Benchmark for Ho2Ti2O7 (Fd-3m)

C44: calculated: r2SCAN 108 GPa | experiment: 97.7 GPa (at room temperature, by resonant ultrasound spectroscopy, on a single crystal); 97.65 GPa (single crystal, resonant ultrasound spectroscopy)
Density: calculated: r2SCAN+U 7.01 g/cm³; HSE06 7.06 g/cm³; PBE0 7.06 g/cm³; r2SCAN 7.03 g/cm³ | experiment: 6940 kg/m³, or 6.94 g/cm³